According to PBEsol+D3, monoclinic LuFCl$_{2}$ (space group C2/c, monoclinic) (under 12 GPa) has a theoretical smallest direct gap of 4.729 eV.
At the B1WC level, ZnWO4 (space group C2/c) shows a theoretical smallest direct gap of 4.643 eV.
At the HSE12s level, monoclinic Ge$_{3}$HfO$_{8}$ (space group P2/m, monoclinic) shows a theoretical smallest direct gap of 3.863 eV.
At the evGW0@r²SCAN level, tetragonal HgNaKTe$_{2}$ (space group I$\bar{4}$m2, tetragonal) shows a theoretical smallest direct gap of 1.005 eV.
According to N12-SX, monoclinic Zn$_{3}$Mg$_{3}$S$_{2}$Te$_{3}$Se (space group Cm, monoclinic) (uniaxial strain ∥ [010]: +2%, transverse dimensions constant) has a theoretical smallest direct gap of 2.597 eV.
According to LDA, tetragonal Lu$_{2}$Ba$_{2}$O$_{5}$ (space group P4/mmm, tetragonal) (+3% equibiaxial strain in (001)) has a theoretical smallest direct gap of 1.965 eV.
At the LC-ωPBE level, Al$_{6}$Sr$_{4}$O$_{12}$Te sodalite shows a theoretical smallest direct gap of 8.679 eV.
At the r²SCANh level, tetragonal TaInPb$_{2}$O$_{6}$ (space group P4/mmm, tetragonal) shows a theoretical smallest direct gap of 3.473 eV.
At the SCAN+rVV10 level, orthorhombic B$_{4}$P$_{2}$AsSb (space group Amm2, orthorhombic) (under 2.5 GPa) shows a theoretical smallest direct gap of 0.942 eV.
In the lab, unstrained GaAs (cubic, F-43m) shows a band gap of 1.4 eV (298 K). According to HSE06, wurtzite GaAs (-0.5% equibiaxial strain in (11$\bar{2}$0)) has a theoretical smallest direct gap of 1.429 eV.
According to HSE06, orthorhombic AlIn$_{2}$ScN$_{4}$ (space group Amm2, orthorhombic) (under 8 GPa) has a theoretical smallest direct gap of 2.577 eV.
According to PBEsol, SrV2O6 (space group C2/m) has a theoretical smallest direct gap of 2.630 eV.
Measurements on OsP4 (h, triclinic, P-1) find a band gap of 0.6 eV (powder, 450 to 500 K, thermal gap, twice the resistivity activation energy, resistivity vs temperature). According to LAK, orthorhombic OsP$_{4}$ (space group C222$_{1}$, orthorhombic) has a theoretical smallest direct gap of 1.454 eV.
According to LDA, NaLa2TaO6 (space group P21/c) (+2.25% shear strain between [010] and [100]) has a theoretical smallest direct gap of 4.092 eV.
Measurements on CuBiW2O8 (P1) find a smallest direct gap of 1.95 eV (powder, optical absorption). According to PBEsol, CuBiW2O8 (space group P1) has a theoretical smallest direct gap of 1.303 eV.
As measured, unstrained InSe (rhombohedral, R3m) has a smallest direct gap of 1.35 eV. According to r2SCAN, 3R-InSe (applied [1$\bar{1}$00]–[0001] shear of +1.5%) has a theoretical smallest direct gap of 0.887 eV.